Computed values

| formula | space group | method | V/N [A^3/atom] | experiment |
|---|---|---|---|---|
| tetragonal HfZr$_2$TiO$_8$ | No. 111 | MACE-MPA-0 (machine-learned potential) | 11.2 | - |
| TiP-type ZrAs | P63/mmc | GGA-PBEsol | 19.9 | volume 20.16 Å³/atom (diffraction) |
| tetragonal FeMn | No. 123 | PET-OMat-S (machine-learned potential) | 11.1 | - |
| rhombohedral IrCoSi$_4$ | No. 166 | GGA-PBE | 14.2 | - |
| C54 TiSi2 | Fddd | GGA-PBE | 14.2 | volume 14.14 Å³/atom (diffraction) |
| chalcopyrite ZnGeAs$_2$ | - | PET-OMAD-S (machine-learned potential) | 22.4 | volume 22.40 Å³/atom (diffraction) |
| monoclinic InGaS$_3$ | No. 8 | GGA-PBE | 25.2 | - |
| orthorhombic CuAgCr$_2$Ti$_2$S$_8$ | No. 44 | MACE-MPA-0 (machine-learned potential) | 18.7 | - |